DFT results

| Crystal | Space group | Case | Theory | Remark | Result | measured |
|---|---|---|---|---|---|---|
| yttrium gallium nitride (Y5Ga2N7) | R3m, #160 | on the lattice of In5Ga2N7 | PBEsol | doubtful | hole effective mass mh* harmonically averaged over directions 5.774 m₀ | - |
| titanium niobium tantalum carbide (TiNb2TaC4) | P2/m, #10 | +1.6% biaxial strain in the (010) plane, other dimensions held | PET-MAD-S 1.6 (machine-learned potential) | - | energy difference ΔE with respect to the unstrained lattice 9.688 meV atom⁻¹; half-trace of the in-plane stress tensor (compression negative) 8.629 GPa | - |
| c-boron phosphide | - | -2% uniaxial strain along [110] | GW (G0W0@PBEsol) | - | computed band gap 1.69 eV | unstrained BP (adamantine, F-43m): band gap 2.0 eV (300 K) |
| zirconium silicon telluride | P4/nmm, #129 | - | PBE | - | elastic stiffness constant C33 20.26 GPa; elastic stiffness constant C44 23.20 GPa; polycrystalline Poisson's ratio ν (Hill average) 0.154; speed of sound (longitudinal, polycrystalline) 3.737 km/s; transverse acoustic velocity vT in polycrystalline form 2.390 km/s; ΘD (elastic) 275.5 K | - |
| PbSb2O6-type strontium metaantimonate | P-31m, #162 | - | MS2 | - | hole effective mass mh* harmonically averaged over directions 3.925 m₀ | - |
| beta-molybdenum ditelluride | - | -0.5% uniaxial strain along [010] | r2SCAN+D3(BJ) | - | lattice constant a 6.323 Å; b-axis length 3.477 Å; c-axis lattice parameter 14.07 Å; density ρ 7.550 g cm⁻³; avg. NN distance rNN 2.732 Å; minimum first-shell distance around Te 2.693 Å | MoTe2 (1T' monoclinic, P21/m): a = 6.339, b = 3.466, c = 13.844 Å (X-ray diffraction, on the paper's own axes); unstrained MoTe2 (β, monoclinic, P21/m): density 7.67 g/cm³ |
| PbSnSeTe | P4/mmm, #123 | at 3 GPa | PBEsol | - | mean atomic volume 28.5 Å^3/atom | - |
| CuZn intermetallic | R-3m, #166 | - | PBE+D4 | - | N(E) within ~0.2 eV of EF 0.275 states/eV per atom; avg. Fermi velocity vF 11.52 10⁵ m/s | - |